DFT results

compound, symmetry, system, theory, PBEsol equilibrium volume [Å³ per atom], PBEsol formation energy [eV/atom], measured
Bi2GeTe4, #166, compare: mixture, PBEsol, 31.33, -0.181, "volume 29.61 Å³/atom (diffraction), formation enthalpy -149.8 kJ/mol (powder, 298 K, EMF of concentration cells)"
Au3P2, #166, compare: mixture, PBEsol, 19.11, -0.087, -
BaLa2MgO5, #140, compare: mixture, PBEsol, 15.08, -3.092, -
PdBi2, I4/mmm, compare: structure, PBEsol, 24.10, -0.237, volume 24.46 Å³/atom (diffraction)